Calculated properties

We ran PBEsol on LaY2LuO6 in Pm and found that its shortest center-to-vertex distance in the La coordination polyhedron is 2.295 angstrom and its longest La–X distance (X = first-shell neighbor) is 2.744 angstrom. When W3CrN4 in P3m1 is calculated with PBE, the crystal density is 11.79 g/cm^3, the mean nearest-neighbour distance is 1.946 angstrom, the a is 2.969 angstrom, the c is 12.16 angstrom and the mean bond length between the Cr site and its 4 nearest neighbours is 1.858 angstrom. When In in I41/amd is calculated with MACE-MPA-0 (machine-learned potential) (remark: without LO-TO splitting), the top zone-centre optical mode is 109 cm-1. When orthorhombic barium zinc oxysulfide in Cmcm, No. 63 (-3% strain applied along the [100] axis) is calculated with r2SCAN, the theoretical smallest direct gap is 3.101 eV. We ran PBE on cubic trivanadium silicide and found that its density of electronic states g(E) within roughly 0.2 eV on either side of the Fermi level is 1.532 states/eV per atom. We ran PET-OMAD-S (machine-learned potential) on InGaB2N4 in P3m1 (remark: doubtful: the cell is unstable against strain in DFT) and found that its incompressibility is 207 GPa. When monoclinic ordered Mg0.8Zn0.2Se in C2/m, No. 12 is calculated with PBE, the CBM effective mass is 0.29 m_e. We ran PBE on NaCl-type tin monosulfide and found that its mean atomic volume is 25.4 Å^3/atom. Measurements on it find a volume of 24.39 Å³/atom (diffraction). We ran PET-OMat-S (machine-learned potential) on rhombohedral ordered Sc0.5Al0.5N in R-3m, No. 166 (-1% biaxial strain parallel to (11-20)) and found that its frequency of the lowest Γ-point optical mode (negative values denote imaginary frequencies) is 212.4 cm-1. We ran LDA on rhombohedral lithium tantalum niobium oxide (Li2TaNbO6) in R3, No. 146 and found that its mean atomic volume is 10.2 Å^3/atom. We ran PBE on La2YTi3O9 in P-3m1 (at 2 GPa) and found that its volumetric strain is -1.070 %. When Ga3V3N8 in P-6 (-0.8% uniaxial strain along [11-20]) is calculated with PBEsol, the strain energy is 0.240 meV per atom and the uniaxial stress (tension positive) is -0.810 GPa.